Calculated properties

orthorhombic PdNiSi2 (space group Pmn21) (-1.5% axial strain in the [010] direction) was studied in PBE, where its atomic volume equals 13.6 Å^3/atom.
SiNi3 (space group Pm-3m) was studied in SevenNet-l3i5 (machine-learned potential), where its E_form equals -0.45 eV atom⁻¹. When it is measured, the formation enthalpy is -0.3848 eV/atom (L12).
Within PET-OMat-S+D3(BJ) (machine-learned potential), beta-GaSe (space group P63/mmc) (-0.8% (0001) biaxial strain) is found to have a min. optical phonon freq. at Γ (imag. as negative) of 18.04 1/cm.
Within PBEsol0, ScGaO3 (space group P63/mmc) is found to have a calculated energy gap of 5.09 eV.
Within PBEsol, orthorhombic BeHg2ZnTe4 (space group Pmm2) is found to have an E_form of -0.21 eV atom⁻¹.
Within LDA, monoclinic SrNb2C2 (space group P2/m) (-1% (010) biaxial strain) is found to have a D(E) averaged from about 0.2 eV below to about 0.2 eV above E_F of 0.488 states/eV per atom.
Within PBE+U, orthorhombic RbTl2CrO3 (space group Pnma) is found to have a maximum local spin moment of 2.900 μB.
c-BP (+2.4% (110) biaxial strain) was studied in LDA, where its E_strain equals 16.77 meV/atom and its average in-plane normal stress (+ tensile, − compressive) equals 10.13 GPa.
Within r2SCAN, orthorhombic Ru11Pt (space group Pmm2) is found to have a D(E) averaged from about 0.4 eV below to about 0.4 eV above E_F of 0.840 states/eV per atom.
NiAs-type SnCu (+2.25% axial strain in the [0001] direction) was studied in PET-OMAD-S (machine-learned potential), where its atomic volume equals 18.4 Å^3/atom. Experimentally, unstrained SnCu (P63/mmc) has a volume of 19.33 Å³/atom (diffraction).
Within optB88-vdW, trigonal MgZn3O4 (space group P3m1) (-2.4% (11-20) biaxial strain) is found to have an E_strain of 6.699 meV/atom and an average in-plane normal stress (+ tensile, − compressive) of -3.501 GPa.
orthorhombic Ga5AlP6 (space group C222) was studied in HSE06@PBE, where its calculated smallest valence-to-conduction band gap at the same k-point equals 2.294 eV.
rutile-type FeF2 (keeping the MnF2 lattice) was studied in LDA+U, where its maximum local spin moment equals 3.602 μB. Measurements on unstrained FeF2 (P42/mnm) find an ordered moment of 4.05 μB (for Fe, at a low temperature).
hexagonal WMo3Se8 (space group P-6m2) (+1% axial strain in the [1-100] direction) was studied in HSE06@PBE, where its calculated smallest valence-to-conduction band gap at the same k-point equals 1.942 eV.
monoclinic SnSi2O6 (space group C2/c) (-0.5% (100) biaxial strain) was studied in rigid-ion Morse (force field), where its atomic volume equals 12.1 Å^3/atom.
Within PBE, orthorhombic In3BN4 (space group Cmc21) (remark: without LO-TO splitting) is found to have a highest phonon wavenumber at q = 0 (without LO–TO splitting) of 706 1/cm.